Calculated properties

| crystal | symmetry | functional | result | lab value |
|---|---|---|---|---|
| NiNb2O6 | P-1 | r2SCAN+U | electron mass (at 18° from [11−1]) 2.1 m_e; electron mass (at 30° from [111]) 2.5 m_e; electron mass (at 16° from [1−10]) 8.8 m_e | - |
| Zn2NiPaO6 | No. 15 | r2SCAN+U | electrons per atom (filled shells, Pa 5f) 1.5; band centre from the Fermi level (filled shells, Pa 5f) -1.96 eV; electrons per atom (filled shells, O 2p) 4.9; band centre from the Fermi level (filled shells, O 2p) -2.69 eV | - |
| YWN3 | P21/m | r2SCAN with spin–orbit coupling | valence spin splitting 0.00 meV; valence spin splitting coefficient α 0.00 eV Å; conduction spin splitting 0.00 meV; conduction spin splitting coefficient α 0.00 eV Å | - |
| Ag2MnFe2(PO4)3 | No. 15 | r2SCAN+U | elastic constant (C11) 202 GPa; elastic constant (C12) 78.9 GPa; elastic constant (C13) 107 GPa; elastic constant (C22) 187 GPa; elastic constant (C23) 97.9 GPa; elastic constant (C33) 225 GPa | - |
| NiAuIn4 | No. 123 | DFT-r2SCAN | shear modulus 33.3 GPa; Young's modulus 88.2 GPa; Poisson ratio 0.33; density 9.22 g/cm³; hydrostatic bulk modulus 84.6 GPa; universal anisotropy index 0.03 | - |
| Rb2EuF4 | No. 139 | DFT-r2SCAN | computed band gap 0.00 eV | - |
| Ba2SrSnS4 | Imma | r2SCAN+rVV10 | elastic constant (C44) 18.4 GPa; elastic constant (C55) 18.1 GPa; elastic constant (C66) 49.4 GPa | - |
| K4H2S | No. 141 | r2SCAN+rVV10 | volume 27.4 Å³/atom | - |
| barium dititanate (BaTi2O5) | No. 62 | DFT-HSE06 | computed least direct gap 4.74 eV; computed band gap with spin-orbit coupling 4.54 eV | BaTi2O5 (C2): band gap 3.4 eV (single crystal, optical absorption edge) |
| TlAcSe2 | R-3m | r2SCAN+rVV10 | mean Bader charge (Tl) 0.55 e; mean Bader charge (Ac) 1.99 e; mean Bader charge (Se) -1.27 e | - |
| SrYPd2 | P4/mmm | DFT-r2SCAN | width of hyperbolic range 0.00 eV; mean interband ε2 from 800 to 2500 nm 19 | - |
| SrZn2In2 | No. 139 | DFT-r2SCAN | shear modulus 31.6 GPa; Young's modulus 78.7 GPa; Poisson ratio 0.25; density 6.31 g/cm³; hydrostatic bulk modulus 51.3 GPa; universal anisotropy index 0.26 | - |
| Nb2Ru3Zn | Cmmm | DFT-r2SCAN | mean interband ε2 from 800 to 2500 nm 29 | - |
| Tl3B3S10 | P-1 | r2SCAN shifted to the HSE06 gap | onset of direct absorption at 1 per μm 2.97 eV; computed onset above band gap 0.26 eV; onset of direct absorption at 10 per μm 3.33 eV; direct absorption at 589 nm 0.00 per μm; efficiency of an ideal solar cell 0.5 μm thick by direct absorption 4.8 % | - |
| C30H34O8 | No. 5 | r2SCAN+rVV10 | mean Bader charge (C) 0.25 e; mean Bader charge (H) 0.04 e; mean Bader charge (O) -1.10 e | - |
| YCuSi | No. 109 | DFT-r2SCAN | plasma frequency 4.11 eV; rms Fermi velocity 4.57 ×10⁵ m/s; resistivity times mean free path 14.0 ×10⁻¹⁶ Ω m²; lowest plasma frequency 4.07 eV; highest plasma frequency 4.20 eV; resistivity times mean free path along best axis 13.2 ×10⁻¹⁶ Ω m² | - |
| Cs2KCa2Cl7 | No. 139 | r2SCAN+rVV10 | formation energy -2.58 eV/atom | - |
| LuGa | Cmcm | DFT-r2SCAN | permittivity at 633 nm (ε1) 1.2; permittivity at 633 nm (ε2) 14 | - |
| TlCoScF6 | No. 12 | r2SCAN+U | electron mass (along c) 0.68 m_e; electron mass (along b) 3.2 m_e; electron mass (normal to the bc plane) 11 m_e | - |
| Cu3Au2 | No. 12 | DFT-r2SCAN | nearest neighbours (Cu–Au) 2.62 Å | - |
| SrMo6Te8 | No. 148 | r2SCAN+rVV10 | resistivity times mean free path along worst axis 121 ×10⁻¹⁶ Ω m² | - |
| hexagonal cesium manganese fluoride | No. 194 | DFT-HSE06 | computed least direct gap 5.69 eV | - |
| Cs2Ru2OF10 | No. 13 | DFT-r2SCAN | computed least direct gap 1.98 eV | - |
| La4AuSn8 | No. 25 | DFT-r2SCAN | mean Bader basin volume (La) 24.5 Å³; mean Bader basin volume (Au) 26.8 Å³; mean Bader basin volume (Sn) 31.7 Å³ | - |